Computed values

* SnSi₂Ge₃ (space group Imm2, No. 44), (010)-oriented surface, 12.1 Å thick hydrogen-passivated film: LDA electron affinity 3.39 eV
* cotunnite-type BaCl₂, (010)-oriented surface, film thickness 4.7 Å: PBE electron affinity 2.12 eV
* BeZnO₂ (space group P3m1, No. 156), (112̄0)-oriented surface, film thickness 7.4 Å: rSCAN electron affinity 3.39 eV
* GaAlNAs (space group R3m, No. 160), (112̄0)-oriented surface, film thickness 7.1 Å: PBEsol electron affinity 4.15 eV
* rock-salt KCl (space group Fm-3m), (001) surface, 15.6 Å film: PBEsol electron affinity 1.21 eV [experiment: KCl (Fm-3m): electron affinity 0.38 eV (single crystal, additively coloured crystal with K colloids, 300-450 C, assuming metal work function 2.2 eV, electronic conductivity temperature dependence)]
* SnGe₂N₄ (space group P2₁/m, No. 11), (010)-oriented surface, film thickness 6.4 Å: PBE electron affinity 5.41 eV
* In₂SeS (space group R3m, No. 160), isolated sheet, 1L: PBE+D3 (remark: doubtful) electron affinity 4.68 eV
* Ge₂SSe (space group Pmc2₁, No. 26), isolated sheet, 2 ML: r2SCAN (remark: doubtful) electron affinity 3.36 eV
* α-cristobalite SiO2 (space group P41212), (100) surface, 10.0 Å film: PBEsol electron affinity 5.22 eV [experiment: SiO2 (amorphous): electron affinity 0.9 eV (300 K, approximate)]
* Hf₃SnSe₂S₆, isolated sheet: HSE06 electron affinity 6.06 eV
* wurtzite GaN (space group P6₃mc, No. 186), (101̄0)-oriented surface, film thickness 5.5 Å: PBEsol electron affinity 3.86 eV [experiment: electron affinity 4.06 eV ((10-10) face, scanning tunnelling spectroscopy in vacuum)]
* CaCrO₄ (space group I4₁/amd, No. 141), (110)-oriented surface, film thickness 5.2 Å: MS2 (remark: doubtful) electron affinity 4.90 eV
* LaSO (space group Cmce), (110) surface, 10.7 Å film: r2SCAN electron affinity 1.63 eV
* MoTeSe (space group C2/m, No. 12), isolated sheet, 2 ML: rev-vdW-DF2 electron affinity 4.11 eV
* antifluorite Mg2Sn (space group Fm-3m), (111) surface, 11.8 Å film: PBE electron affinity 3.25 eV
* GaAlNP (space group R3m, No. 160), (112̄0)-oriented surface, film thickness 7.1 Å: PBE+D3(BJ) electron affinity 4.42 eV
* HfZrO₄ (space group P2₁, No. 4), (100)-oriented surface, film thickness 5.0 Å: PBEsol electron affinity 3.86 eV
* Zn₄S₃Se (space group Cm, No. 8), (010)-oriented surface, film thickness 9.8 Å: LDA electron affinity 3.93 eV
* ZnS, (101̄0)-oriented film, thickness: approx. 10 Å: LDA electron affinity 4.19 eV
* β-Ga₂O₃, (100)-oriented surface, film thickness 6.1 Å: PBE electron affinity 5.03 eV [experiment: electron affinity 4 eV (single crystal, (100) face, photoemission spectroscopy)]
* ZrGeO4 (space group Cmmm), (100) surface, 13.1 Å film: PBE electron affinity 6.50 eV
* Ba₂LaSbO₆ (space group C2/m, No. 12), (010)-oriented surface, film thickness 6.1 Å: PBE+D3(BJ) electron affinity 1.96 eV
* AlScGaN3 (space group I4mm), (110) surface, 8.6 Å film: PBEsol electron affinity 2.58 eV
* alpha-MgCl2 (space group R-3m), sheet, 1 layer: PBE+D3(BJ) electron affinity 2.14 eV